M'-yttrium orthotantalate (P2/c, no. 13) / PBEsol / theoretical widest gap near the Fermi level 3.969 eV / theoretical gap between filled and empty levels 3.969 eV; vs expt.: optical gap = 5.1 eV (at an unstated temperature, from absorption and luminescence, on a powder)
MoNi2Zn (P4/mmm, no. 123), (110) slab, 5.6 Å film / r²SCAN (remark: doubtful) / density of states within about 0.2 eV of the Fermi level 0.825 states/eV per atom
Ga6P2AsSb3 (P1, no. 1) / HSE06 / theoretical widest gap near the Fermi level 0.680 eV / theoretical gap between filled and empty levels 0.680 eV
Hf4S7Se (Cm, no. 8), 2D sheet, 2 layers / rev-vdW-DF2 / theoretical smallest direct gap 1.171 eV
InCrS3, P substituting for S (next to 1 Cr and 2 In) in a sheet, 1 in 12 / vdW-DF-C09 (remark: doubtful) / ionization energy 5.85 eV
LaCr4Se8 (R-3m, no. 166), Mn_Cr (site 2 of 2), 1 in 8 / PBEsol / density of states within about 0.4 eV of the Fermi level 0.392 states/eV per atom / spin polarisation near the Fermi level 72.23 % / net spin moment of the cell 23.01 μB / largest spin moment on one atom 3.161 μB
Mg14YSn (P-6m2, no. 187) / optB88-vdW / density of states within about 0.4 eV of the Fermi level 0.523 states/eV per atom
KMgTlSiTe4 (I222, no. 23), Se_Te, 1 in 16 / HSE06 / substitution energy -0.52 eV
Pt2Au13 (P-1, no. 2), V_Pt^0, 30-atom cell, Au-rich / PET-OMAD-S (machine-learned potential) / formation energy 0.61 eV
GaAl2PSb2 (Cm, no. 8), (010) slab, 4.2 Å film / LDA / theoretical band gap 1.60 eV
SnPt3SSe7 (P3m1), neutral Pt vacancy (site 3 of 3), 48-atom cell / rVV10 / density of states within about 0.4 eV of the Fermi level 0.354 states/eV per atom
Sr2CaGa2Ge2 (Immm) / PET-OMat-S (machine-learned potential) / bulk modulus 39 GPa
orthorhombic perovskite yttrium orthoscandate, (001) slab, 10.8 Å film / PBEsol / electron affinity 2.04 eV
Ir4MgZnAl2 (I4/mmm, no. 139) / LDA / volume 13.3 Å³ per atom
LaYPdCu (F-43m), Ag substituting for Cu, 1 in 8 / r²SCAN / substitution energy -0.21 eV
fcc aluminium / PET-OMAD-S (machine-learned potential) / volume 16.2 Å³ per atom; vs expt.: volume = 16.41 Å³/atom (diffraction)
Ga4AlP5 (R3m, no. 160), Xe_i^0, 40-atom cell / HSE06 / theoretical widest gap near the Fermi level 0.969 eV / theoretical gap between filled and empty levels 0.969 eV
FePtNi, (100)-oriented film, about 8 Å thick (on the ordered crystal's own axes), with Mn for the outermost Fe / HSE06 / theoretical band gap 0.00 eV
Cs2BaThS4 (P2/m), As substituting for S (next to 1 Th), 25% As / LAK (remark: doubtful) / net spin moment of the cell 1 μB / largest spin moment on one atom 0.357 μB
Zr3RuFe2 (P4/mmm, no. 123), (101) slab, 12.0 Å film / HSE06 / magnetic moment 0.39 μB per atom
CoRhF6 (R-3) / PBEsol+SOC / magnetic moment 0.50 μB per atom
Ti2Pt2Pd (P4/mbm, no. 127) / r²SCAN / density of states within about 0.4 eV of the Fermi level 0.619 states/eV per atom
Ti4Au4Al3Tl (P-43m, no. 215) / PBEsol / electron effective mass 0.60 electron masses
MnPdO4 (C2/m, no. 12), 2D sheet, 1 layer / PBEsol+DMFT (remark: not the ground state) / largest lasting moment of a d shell in the paramagnet 2.951 μB / largest instantaneous moment of a d shell 3.155 μB